Computed values

| compound | space group | case | measured | theory | remark | result |
|---|---|---|---|---|---|---|
| TiCrN | P3m1 | - | - | GGA-PBE | - | average Fermi velocity 3.489 10⁵ m/s |
| Co2P | Fm-3m | +2.25% biaxial strain in the (001) plane, other dimensions held | - | GGA-PBEsol | - | average Fermi velocity 4.578 10⁵ m/s; E(ε) − E(0) 19.83 meV atom⁻¹; ⟨σ∥⟩ (tension positive) 12.08 GPa |
| AuSbO2 | P3m1 | - | - | HSE06@PBE | - | theoretical direct gap Eg,dir 2.321 eV |
| Ni | Fm-3m | - | C12 150 GPa (fcc, single crystal), C44 125 GPa (cubic, single crystal, 298 K), ordered moment 0.62 μB (for Ni, neutron scattering), Poisson's ratio 0.3 (annealed), longitudinal speed of sound 5600 m/s, or 5.6 km/s (298 K), transverse speed of sound 3 km/s (approximate) | GGA-PBEsol | - | C12 184.1 GPa; C44 147.6 GPa; highest spin moment of any atom 0.616 μ_B; Poisson's ratio (Voigt–Reuss–Hill average) 0.298; isotropic aggregate VP 6.258 km/s; transverse elastic wave velocity in the polycrystal 3.355 km/s |
| P | Cmce | at 2 GPa | P (Cmce) at ambient pressure: volume 19.03 Å³/atom (293 K, diffraction) | optB86b-vdW | - | V/N 18 A^3/atom |
| NaLiSb2Se4 | Pmm2 | -1% uniaxial strain along [001] | - | r²SCAN | - | E(ε) − E(0) 0.269 meV atom⁻¹; uniaxial stress (+ tensile, − compressive) -0.351 GPa |
| BaSrHf2O6 | P4/mmm | on the lattice of BaSrTi2O6 | - | HSEsol | - | theoretical bandgap energy 5.4 eV |
| Sr3ScMnO6 | C2/c | - | - | r²SCAN | - | net spin moment 0.4 μB/atom |
| FeReS4 | P2/m | - | - | PET-OMat-S (machine-learned potential) | - | V/N 15 A^3/atom |
| Mg3As2 | Pn-3m | +0.8% biaxial strain in the (001) plane | - | GGA-PBEsol | - | lowest q = 0 optical phonon frequency ν_opt (minus sign if imaginary) -47.90 cm-1 |
| TaNb2TiC3 | R3m | - | - | MACE-MPA-0 (machine-learned potential) | - | V/N 12 A^3/atom |
| Ta2WTiSi4 | Pmm2 | - | - | GGA-PBE | - | density of states within about 0.2 eV of the Fermi energy 0.442 states/eV per atom |
| ThCoSn4 | Cmcm | - | - | AM05 | doubtful: it includes the strain energy of another functional's geometry | ΔHf -0.3 eV/atom |
| rock-salt GaN | Fm-3m | - | GaN (hexagonal, P63mc): band gap 3.4 eV | SCAN | - | theoretical bandgap energy 1.1 eV |
| WMoS2Se2 | P3m1 | -1% uniaxial strain along [11-20] | - | GFN1-xTB (tight binding) | - | V/N 18 A^3/atom |
| Ge3Si5 | R3m | - | - | r²SCAN | - | ΔHf 0.0 eV/atom |
| TaVMoSi6 | P2 | - | - | MS2 | doubtful: it includes the strain energy of another functional's geometry | ΔHf -0.3 eV/atom |
| SnSrHf2O6 | P4/mmm | at 3 GPa | - | PET-OMat-S (machine-learned potential) | - | lowest q = 0 optical phonon frequency ν_opt (minus sign if imaginary) -141.2 cm-1 |
| Sc2GaN3 | P-3m1 | - | - | GGA-PBE | - | ΔHf -1.3 eV/atom |
| Bi3Sb3Se4S2 | P3m1 | at 4.5 GPa | - | r²SCAN | - | density of states within about 0.4 eV of the Fermi energy 0.129 states/eV per atom |
| SrFeNS2 | P4/mmm | - | - | GGA-PBEsol | doubtful: it includes the strain energy of another functional's geometry | ΔHf -0.6 eV/atom |
| BN | Fmm2 | -1.5% biaxial strain in the (010) plane | - | GFN1-xTB (tight binding) | - | E(ε) − E(0) 14.63 meV atom⁻¹; ⟨σ∥⟩ (tension positive) -17.42 GPa |
| GaB7N4P4 | Pmm2 | - | - | GFN1-xTB (tight binding) | - | V/N 13 A^3/atom |
| Ga3Al3P5As | Pmm2 | -1% uniaxial strain along [100] | - | PET-MAD-S 1.6 (machine-learned potential) | - | E(ε) − E(0) 0.784 meV atom⁻¹; uniaxial stress (+ tensile, − compressive) -1.227 GPa |